DFT results

- CuSrOSe (Cmcm, #63): PBEsol (remark: without LO-TO splitting) top zone-centre optical mode 524 1/cm
- cubic SrF2 (Fm-3m): PET-MAD-S 1.6+D3(BJ) (machine-learned potential) V/N 16 A^3/atom [expt.: volume 16.26 Å³/atom (diffraction)]
- C15 Zn2Mg (Fd-3m, #227), under biaxial strain of -1% in the (001) plane: r2SCAN V/N 16 A^3/atom [expt.: unstrained Zn2Mg (P63/mmc): volume 16.23 Å³/atom (diffraction)]
- TiNiGa (P-62m): LDA density of electronic states g(E) within roughly 0.2 eV on either side of the Fermi level 0.612 states/eV per atom
- TiHfMgSrO6 (Pmmm, #47): PBE density 5.641 g cm⁻³, mean nearest-neighbor separation 2.135 Å, unit-cell parameter a 4.018 Å, lattice constant b 5.632 Å, lattice constant c 5.649 Å, ⟨d⟩ from the Mg site to its 12 NNs 2.818 Å
- ZnNaP (P4/nmm, #129): PET-OMAD-S (machine-learned potential) E_f -0.4 eV per atom
- Nb2TaN3 (P-6m2, #187): LDA (remark: doubtful: it includes the strain energy of another functional's geometry) E_f -1.6 eV per atom
- TiN, under biaxial strain of -3% in the (001) plane: LDA V/N 9 A^3/atom [expt.: unstrained TiN (Fm-3m): volume 9.51 Å³/atom (diffraction)]
- La2CoSnO6 (Fm-3m): PBE E_f -2.2 eV per atom
- Mo3W2Al (Pm, #6), under biaxial strain of -1% in the (100) plane: TPSS density of electronic states g(E) within roughly 0.2 eV on either side of the Fermi level 0.528 states/eV per atom
- Ba2NCl (R-3m, #166): PBE E_f -1.3 eV per atom
- PbSnCl4 (R-3m): rev-vdW-DF2 B0 19 GPa
- Zn2AsBr (R3m, #160): PET-OMat-S (machine-learned potential) (remark: doubtful: it relaxed to a cell whose proportions differ from the given one's by over 8%; without LO-TO splitting) top zone-centre optical mode 258 1/cm
- HfTi3Si4 (Pm), Pm order with 40% unlike pairs: PBE theoretical band gap 0.0 eV
- GeSi3C3Sn (Pm, #6), +0.75% strain applied along the [001] axis: PBE density of electronic states g(E) within roughly 0.4 eV on either side of the Fermi level 0.127 states/eV per atom, strain energy 0.511 meV/atom, uniaxial stress (+ tensile, − compressive) 1.750 GPa
- Nb2TaCN2 (C2, #5), under biaxial strain of +1.2% in the (100) plane: PET-OMat-S (machine-learned potential) V/N 11 A^3/atom